{"formula": "CoNi3Pd2 intermetallic", "sg": "P2/m", "xc": "PBEsol", "wavenumber of the lowest-lying optical phonon at the Brillouin zone centre (negative if imaginary) [cm⁻¹]": 77.18}
{"formula": "α-GeTe", "case": "sheared by +0.75% between the [0001] and [1-100] axes", "xc": "PBEsol", "theoretical lowest direct bandgap [eV]": 0.522}
{"formula": "hafnium indium nitride (Hf3InN)", "sg": "Cmcm", "xc": "HSE06", "theoretical E_gap [eV]": 0.00}
{"formula": "YLuPdZnO6", "sg": "R3", "xc": "PBEsol", "formation energy per atom [eV/atom]": -2.19}
{"formula": "Co2AuCu intermetallic", "sg": "P4/mmm", "xc": "PET-OMat-S (machine-learned potential)", "Voigt–Reuss–Hill shear modulus [GPa]": 56.86, "E_VRH [GPa]": 153.2, "elastic stiffness coefficient c11 [GPa]": 214.0, "elastic stiffness coefficient c12 [GPa]": 163.2, "elastic stiffness coefficient c13 [GPa]": 136.9, "elastic stiffness coefficient c33 [GPa]": 208.3}
{"formula": "Zn2SSe", "sg": "P3m1", "xc": "PBEsol", "average volume per atom [Å³ per atom]": 20.7}
{"formula": "copper titanium phosphide (Cu2TiP2)", "sg": "P-3m1", "xc": "HSE12s", "theoretical E_gap [eV]": 0.00}
{"formula": "magnesium cadmium tin oxide (MgCdSn2O6)", "sg": "Pm", "xc": "MACE-MPA-0 (machine-learned potential)", "Voigt–Reuss–Hill shear modulus [GPa]": 34.53, "E_VRH [GPa]": 92.93, "ω_max(Γ) of the simulation cell [cm⁻¹]": 641.5, "E_mix (ref. CdSnO3 and MgSnO3, both P21/m) [meV/atom]": 16.17, "Poisson's ratio (Voigt–Reuss–Hill average)": 0.346, "polycrystalline P-wave velocity [km/s]": 5.236}
{"formula": "GaBiSe", "sg": "P21/m", "case": "on the lattice of AlBiSe", "xc": "MN12-SX", "theoretical E_gap [eV]": 0.96}
{"formula": "orthorhombic V2O5", "sg": "Pmmn", "case": "-0.5% (001) biaxial strain", "xc": "r2SCAN", "a-axis lattice constant [Å]": 3.523, "b [Å]": 11.46, "cell parameter along the c axis [Å]": 4.421, "density [g cm⁻³]": 3.383, "⟨d_NN⟩ [Å]": 1.684, "shortest bond length from O to its first coordination sphere [Å]": 1.573, "experimental value": "V2O5 (Pmmn): a = 3.562 Å (12 K, X-ray powder diffraction, on the paper's own axes); unstrained V2O5 (orthorhombic, Pmmn): density 3.36 g/cm³"}
{"formula": "gallium aluminum nitride (Ga3AlN4)", "sg": "R3m", "case": "uniaxially strained by +1.6% along [11-20], zero transverse strain", "xc": "PET-OMat-S (machine-learned potential)", "remark": "without LO-TO splitting", "ω_max(Γ) [cm⁻¹]": 742}
{"formula": "lutetium carbide (Lu3C2)", "sg": "P-3m1", "xc": "MS-B86bl", "average volume per atom [Å³ per atom]": 18.8}
{"formula": "CoIn2", "sg": "I4/mcm", "xc": "SevenNet-0 (machine-learned potential)", "elastic stiffness coefficient c44 [GPa]": 17.21, "Poisson's ratio (Voigt–Reuss–Hill average)": 0.357, "polycrystalline P-wave velocity [km/s]": 3.176, "v_t (polycrystal) [km/s]": 1.499, "elastic Debye temperature θ_D [K]": 187.8}
{"formula": "MgCu2GeTe4", "sg": "I-42m", "case": "external pressure of 2 GPa", "xc": "r2SCAN", "average volume per atom [Å³ per atom]": 27.4}
{"formula": "MgCdSSe", "sg": "P3m1", "case": "+1% biaxial strain in the (0001) plane", "xc": "LDA", "theoretical lowest direct bandgap [eV]": 1.145}
{"formula": "HfIn2Al intermetallic", "sg": "I-4m2", "xc": "HISS", "wavenumber of the lowest-lying optical phonon at the Brillouin zone centre (negative if imaginary) [cm⁻¹]": 74.11}
{"formula": "calcium hafnium sulfide (Ca2HfS4)", "sg": "I4/mmm", "xc": "PET-OMat-S (machine-learned potential)", "wavenumber of the lowest-lying optical phonon at the Brillouin zone centre (negative if imaginary) [cm⁻¹]": -103.8}
{"formula": "CsCaCO3F", "sg": "P-6m2", "xc": "SevenNet-l3i5 (machine-learned potential)", "compression modulus [GPa]": 50}
{"formula": "SrHfV2O8", "sg": "C2/m", "case": "+0.75% uniaxial strain along [001]", "xc": "PBEsol", "wavenumber of the lowest-lying optical phonon at the Brillouin zone centre (negative if imaginary) [cm⁻¹]": 36.23, "mean clamped-ion dielectric constant": 3.869, "zero-frequency electronic refractive index (directional average)": 1.967}
{"formula": "Cd4Zn2SeS3Te2", "sg": "C2", "case": "-4.5% biaxial strain in the (001) plane", "xc": "PBEsol", "remark": "without LO-TO splitting", "ω_max(Γ) [cm⁻¹]": 299}
{"formula": "lithium thallium molybdenum fluoride (LiTlMoF6)", "sg": "P312", "xc": "r2SCAN+rVV10", "average volume per atom [Å³ per atom]": 16.0}
{"formula": "In2Al4P5Bi", "sg": "P3m1", "xc": "PBEsol+D3(BJ)", "remark": "doubtful: it includes the strain energy of another functional's geometry", "formation energy per atom [eV/atom]": -0.23}
{"formula": "corundum-type In2S3", "case": "+1% (10-10) biaxial strain", "xc": "WC", "wavenumber of the lowest-lying optical phonon at the Brillouin zone centre (negative if imaginary) [cm⁻¹]": 57.18}
{"formula": "zincblende BeS", "sg": "F-43m", "case": "+1% (110) biaxial strain", "xc": "mBEEF", "average volume per atom [Å³ per atom]": 14.6}
{"formula": "TiNbNi8Ga2 intermetallic", "sg": "P-1", "xc": "r2SCAN+rVV10", "formation energy per atom [eV/atom]": -0.31}
{"formula": "SnAs2O6F2", "sg": "P-3m1", "xc": "HSE06+D3", "average volume per atom [Å³ per atom]": 14.9}
{"formula": "iron bismuth arsenide (Fe4BiAs)", "sg": "Imma", "xc": "r2SCAN", "net magnetic moment μ [μ_B/atom]": 1.82}
{"formula": "Sn3Cu2In intermetallic", "sg": "P-6m2", "case": "cell parameters taken from Ag3Cu2In", "xc": "HSE03", "density of states within about 0.2 eV of the Fermi energy [states/eV per atom]": 0.362}
{"formula": "Lu3Se2SF3", "sg": "R32", "xc": "r2SCAN", "conduction-band effective mass [m₀]": 0.32}
{"formula": "Si3GeTe4I4", "sg": "P1", "xc": "rVV10", "wavenumber of the lowest-lying optical phonon at the Brillouin zone centre (negative if imaginary) [cm⁻¹]": 30.01}
{"formula": "cubic perovskite SrGeO3", "xc": "r2SCAN", "theoretical E_gap [eV]": 0.95, "experimental value": "band gap 2.7 eV (cubic perovskite)"}
{"formula": "HfPdGa intermetallic", "sg": "P-6m2", "xc": "PBEsol", "elastic stiffness coefficient c33 [GPa]": 174.4, "elastic stiffness coefficient c44 [GPa]": 52.40, "direction-averaged Drude plasma frequency [eV]": 5.208, "Drude plasma frequency for light polarized in the basal plane [eV]": 3.745, "intraband plasma frequency ω_p (E ∥ c) [eV]": 7.302, "orientationally averaged ρλ figure of merit [10⁻¹⁶ Ω m²]": 9.892}